Calculated properties

[r2SCAN meta-GGA] rhombohedral Nb6Cu7 (R-3m): volume = 14 Å³ per atom
[HSE06 hybrid DFT] WMoSe4 (Cmm2): calculated smallest direct gap = 1.889 eV [expt.: WMoSe4 (alloy, P63/mmc): smallest direct gap 1.56 eV (optical absorption at room temperature)]
[MACE-MPA-0 (machine-learned potential)] Y2Al3Si2 (C2/m), -3.6% biaxial strain in the (100) plane, other dimensions held: energy relative to the unstrained cell = 34.64 meV/atom, mean in-plane stress, positive in tension = -9.014 GPa
[r2SCAN+D3(BJ)] rhombohedral HfOI2 (R3m), under an applied pressure of 1 GPa: volume = 23 Å³ per atom
[WC] orthorhombic Fe3PtNi2 (Cmmm) (remark: doubtful: it includes the strain energy of another functional's geometry): energy of formation = -0.1 eV per atom
[r2SCAN+rVV10] tetragonal TiTaNiCu2 (P4/nmm), -3.6% equibiaxial strain in (110): density of states within about 0.2 eV of the Fermi level = 0.509 states/eV per atom
[GW (G0W0@r2SCAN)] orthorhombic SbInO3 (Pnma), +3.6% shear, axes [010] and [001]: calculated smallest direct gap = 3.050 eV
[PET-OMAD-S (machine-learned potential)] rhombohedral In7PAs2Sb4 (R3m): lowest optical phonon at the zone centre (negative if imaginary) = 20.69 cm⁻¹
[DD-RSH-CAM] monoclinic SiO2 (silicon(IV) oxide) (P2_1/c), -0.75% equibiaxial strain in (100): calculated smallest direct gap = 10.98 eV [expt.: unstrained SiO2 (P42/mnm): optical gap 8.75 eV (single crystal, 290 K, optical absorption threshold)]
[r2SCAN meta-GGA] cubic LaAs (lanthanum monoarsenide) (Pm-3m): energy of formation = -1.4 eV per atom [expt.: LaAs (NaCl structure, Fm-3m): formation enthalpy -73 kcal/mol, or -1.58 eV/atom]
[MS-PBEl] Ca7Bi3O2 (I4/mmm): density of states within about 0.4 eV of the Fermi level = 0.366 states/eV per atom
[rev-vdW-DF2] rhombohedral MnSn3O8 (R-3m), lattice fixed to that of MnPt3O8: onset of strong absorption (10 per μm) = 2.446 eV, reflectance at 589 nm = 22.31 %, refractive index at 589 nm = 2.768, extinction coefficient at 589 nm = 0.235, refractive index at 193 nm = 1.636, extinction coefficient at 193 nm = 0.909
[r2SCAN+D3(BJ)] orthorhombic C2H6Cl5TaSe (Cmc2_1): hole mass (harmonic mean over directions) = 4.197 m_e
[OFR2] tetragonal Pt8Ge (I4/mmm) (remark: doubtful: it includes the strain energy of another functional's geometry): energy of formation = -0.1 eV per atom
[r2SCAN meta-GGA] Cr3Te4 (R-3) (remark: without LO-TO splitting): top optical phonon = 308 cm⁻¹
[r2SCAN+D3(BJ)] 3R-tungsten(IV) sulfide (R3m), +4.5% shear, axes [1-100] and [11-20]: hole mass (harmonic mean over directions) = 0.638 m_e, energy relative to the unstrained cell = 11.24 meV/atom, shear stress = 4.445 GPa [expt.: WS2 (single-layer 2H, P63/mmc): hole mass 0.45 m_e (monolayer, doped, 85 K, ARPES)]
[DFT (PBEsol)] tetragonal W2RuPt9 (P4/mmm): lowest optical phonon at the zone centre (negative if imaginary) = 61.24 cm⁻¹
[HSE06 hybrid DFT] trigonal RbTlAg2Te2 (P-3m1), ordered P-3m1 structure with 62% unlike-atom pairs: calculated band gap = 1.3 eV
[HSE06 hybrid DFT] CaMg5Se6 (C2/m), +1.6% biaxial strain in the (100) plane, other dimensions held: mean distance to the nearest neighbour = 2.727 Å, shortest distance from Se to its first shell of neighbours = 2.684 Å, longest distance from Se to its first shell of neighbours = 2.916 Å
[r2SCAN meta-GGA] tetragonal CaAg2Si2 (I4/mmm), -1.2% equibiaxial strain in (100): density of states within about 0.2 eV of the Fermi level = 0.264 states/eV per atom, energy relative to the unstrained cell = 3.078 meV/atom, mean in-plane stress, positive in tension = -2.239 GPa
[r2SCAN meta-GGA] monoclinic Sc4Ta3NbO16 (C2): lattice constant a = 9.592 Å, lattice constant b = 11.40 Å, lattice constant c = 7.029 Å, density = 6.322 g/cm³, mean distance to the nearest neighbour = 1.949 Å, β of the conventional cell = 132.9 °
[r2SCAN meta-GGA] TiTaCo (Fmmm), +4.5% biaxial strain in the (010) plane, other dimensions held: mean distance to the nearest neighbour = 2.613 Å, shortest distance from Co to its first shell of neighbours = 2.586 Å, longest distance from Co to its first shell of neighbours = 2.668 Å
[DFT-LDA] L21 Ni2CuSn, -2% equibiaxial strain in (111): volume = 12 Å³ per atom [expt.: unstrained Ni2CuSn (Fm-3m): volume 13.05 Å³/atom (diffraction)]
[DFT (PBEsol)] rhombohedral Cs2Rb2KCuSb2 (R-3m) (remark: doubtful): mean electronic relative permittivity = 7.057, long-wavelength refractive index (mean over directions) = 2.656
[r2SCAN+D3(BJ)] tetragonal WTi5Al2 (P-4m2): calculated band gap = 0.0 eV
[MACE-MPA-0 (machine-learned potential)] Fe3Co4Pt3 (P3m1): volume = 13 Å³ per atom
[SOGGA] PdGa6 (P4/mmm): volume = 17 Å³ per atom
[r2SCAN meta-GGA] rhombohedral Mg2ZrSnO6 (R3): volume = 11 Å³ per atom
[rVV10] C4Br4S3 (P-1): shear modulus (Hill average) = 6.16 GPa, Young's modulus (Hill average) = 16.27 GPa, Poisson's ratio (Hill average) = 0.320
[r2SCAN meta-GGA] tetragonal Mg3Hg2S5 (I-4m2), lattice fixed to that of Mg3Hg2Se5: elastic constant C13 = 22.34 GPa, elastic constant C33 = 45.96 GPa, elastic constant C44 = 26.54 GPa, Poisson's ratio (Hill average) = 0.233, longitudinal speed of sound in a polycrystal = 3.873 km/s, transverse speed of sound in a polycrystal = 2.286 km/s
[r2SCAN meta-GGA] rhombohedral NaLaNi6O8 (R-3): net moment = 0.0 μB per atom
[PET-OMat-S (machine-learned potential)] hexagonal Ti4AlSiC2 (P-6m2): elastic constant C44 = 116.1 GPa, Poisson's ratio (Hill average) = 0.195, longitudinal speed of sound in a polycrystal = 8.466 km/s, transverse speed of sound in a polycrystal = 5.210 km/s, elastic Debye temperature = 719.2 K